DFT results

compound & space group & theory & C33 [GPa] & C44 [GPa] & C66 [GPa] & measured \\
\hline
blue gold (AuIn2) & - & LAK & 61.0 & 21.1 & 21.1 & - \\
skutterudite rhodium triarsenide & - & revTPSS & 238 & 72.6 & 72.6 & - \\
alpha-beryllium dihydride & - & revPBE & 81.4 & 29.5 & 20.2 & - \\
bismuth silicon oxide & I23, cubic & LAK & 120 & 20.5 & 20.5 & C44 = 24.7 GPa (cubic, single crystal, 298 K) \\
zirconium tin carbide MAX phase & P63/mmc, hexagonal & RPBE & 216 & 83.8 & 78.9 & - \\
ErPdBi & F-43m, cubic & DFT (LDA) & 159 & 48.2 & 48.2 & - \\
rhombohedral Bi & R-3m & vdW-DF3-opt2 & 37.7 & 14.8 & 26.0 & C33 = 38.1 GPa (single crystal, 300 K), C44 = 11.23 GPa (single crystal, 295 K), C66 = 19.41 GPa (290 K, ultrasonic pulse echo) \\
Pb5Ge3O11 & P3 & rev-vdW-DF2 & 88.9 & 19.6 & 20.8 & C33 = 93 GPa (298 K, ultrasonic pulse superposition), C44 = 22.3 GPa (298 K, ultrasonic), C66 = 21.1 GPa (298 K, ultrasonic) \\
carobbiite (potassium fluoride) & - & r2SCAN+D4 & 79.8 & 12.2 & 12.2 & C44 = 12.8 GPa (rock salt, single crystal) \\
gray tin (elemental tin) & - & DFT-r2SCAN & 66.2 & 32.5 & 32.5 & C44 = 36.2 GPa (gray tin, 300 K) \\
NaCl-type ytterbium(II) selenide & - & r2SCAN+D4 & 154 & 32.8 & 32.8 & - \\
MgCu2-type CaAl2 & - & r2SCAN0 & 127 & 41.1 & 41.1 & - \\
magnesia & Fm-3m, cubic & DFT-PBE & 268 & 141 & 141 & C44 = 148 GPa (single crystal, 293 K, ultrasonic) \\
β-FeB & Pnma & optB88-vdW & 496 & 195 & 180 & - \\
chalcopyrite copper indium ditelluride & - & r2SCAN0 & 69.1 & 31.2 & 31.1 & - \\
fcc palladium monohydride & - & LAK & 168 & 62.6 & 62.6 & - \\
orthorhombic Y-123 & - & vdW-DF-cx & 175 & 55.4 & 89.7 & - \\
β1-trinickel silicide & - & B3LYP & 292 & 108 & 108 & - \\
cubic rubidium calcium trifluoride & - & LAK & 132 & 20.5 & 20.5 & - \\
C54-titanium disilicide & - & RPBE & 382 & 69.3 & 108 & - \\
chromium germanium carbide MAX phase & - & HSEsol & 248 & 111 & 91.0 & - \\
B3 aluminium antimonide & - & r2SCAN+D4 & 87.5 & 41.7 & 41.7 & C44 = 41.6 GPa (cubic ZnS structure) \\
cobalt difluoride & P42/mnm, tetragonal & rev-vdW-DF2 & 190 & 33.2 & 84.2 & - \\
geikielite (magnesium metatitanate) & R-3, rhombohedral & RPBE & 240 & 65.7 & 86.1 & - \\
corundum-type titanium sesquioxide & - & vdW-DF3-opt2 & 318 & 96.7 & 87.5 & - \\
lithium metagermanate & Cmc21, orthorhombic & r2SCANh & 143 & 57.9 & 38.7 & - \\
gillespite (BaFeSi4O10) & - & r2SCAN+U & 93.6 & 18.7 & 47.1 & - \\
Ti3SiC2 & P63/mmc & DFT-r2SCAN & 374 & 158 & 146 & - \\
413 MAX phase AlTi4N3 & - & HSEsol & 425 & 186 & 176 & - \\
manganese(II) metasilicate clinopyroxene & - & r2SCANh & 120 & 57.8 & 55.7 & - \\
CeVO4 & I41/amd & BLYP & 249 & 37.6 & 11.9 & - \\
Tl & P63/mmc & vdW-DF3-opt2 & 54.1 & 8.0 & 4.1 & C33 = 52.8 GPa (single crystal, 300 K, ultrasonic pulse-echo), C44 = 7.26 GPa (single crystal, 300 K), C66 = 2.7 GPa (hexagonal, single crystal, 298 K) \\